DFT results

[r2SCAN+D4] La2Cl3I3 (Amm2), +1.5% uniaxial strain along [100]: calculated E_gap = 2.29 eV
[HSE06] rhombohedral BaTiO3: calculated E_gap = 3.79 eV; vs observed: BaTiO3 (perovskite, P4mm): band gap = 3.3 eV (approximate)
[r2SCAN] TaNb3V2C6 (C2/m, No. 12): average DOS within approximately ±0.4 eV of the Fermi level = 0.406 states/eV per atom
[r2SCAN] Hf3ZrO8 (P1, No. 1), applied [010]–[001] shear of +1.5%: me* = 1.47 m₀
[r2SCAN] YNi2B2C (I4/mmm, No. 139), under biaxial strain of -1% in the (001) plane: calculated E_gap = 0.00 eV; vs observed: unstrained YNi2B2C (I4/mmm): band gap = 0 eV (a metal, no gap)
[r2SCAN] Bi2CTe (Cm, No. 8) (remark: doubtful: it includes the strain energy of another functional's geometry): ΔHf = 0.79 eV atom⁻¹
[r2SCAN] rock salt NaF (Fm-3m, No. 225), under biaxial strain of -1% in the (001) plane: energy relative to the unstrained structure = 1.382 meV atom⁻¹, average of the two in-plane principal stresses (tension taken as positive) = -1.649 GPa
[LAK] antiperovskite Sc3InB (Pm-3m, No. 221): average volume per atom = 21.2 Å³/atom; vs observed: volume = 18.96 Å³/atom (diffraction)
[LDA] BaInP (I41md, No. 109): calculated E_gap = 0.00 eV
[TPSS] ScSbSeTe2, 2D sheet: calculated E_gap = 0.83 eV
[PBE] alpha-CoSO4, at a pressure of 4.5 GPa: lattice constant a = 5.216 Å, lattice constant b = 7.807 Å, cell length c = 6.449 Å, volumetric mass density = 3.920 g cm⁻³, mean nearest-neighbour (NN) spacing = 1.575 Å, shortest O–neighbor distance in the first coordination shell = 1.475 Å; vs observed: CoSO4 (Cmcm): a = 5.198 Å (298 K, powder X-ray diffraction, on the paper's own axes); CoSO4 (α, Cmcm) at ambient pressure: density = 3.86 g/cm³ (298 K, crystallographic)
[PBEsol] FeB-type TiB: ΔHf = -0.88 eV atom⁻¹; vs observed: formation enthalpy = -167.2 kJ/mol, or -0.8665 eV/atom (SHS calorimetry)